First-principles data

compound  space group  functional  result  experiment
rock-salt InSe  Fm-3m  MACE-MPA-0 (machine-learned potential)  G$_{VRH}$ 16.20 GPa; Young's modulus (Voigt–Reuss–Hill average) 42.03 GPa; c$_{11}$ 69.11 GPa; c$_{12}$ 17.20 GPa; c$_{44}$ 11.70 GPa  -
Li1 Nb1 S2  P$\bar{6}$m2  PBE  mean atomic volume 16.4 A^3/atom  Li1 Nb1 S2 (P63/mmc): volume = 15.49 Å³/atom (diffraction)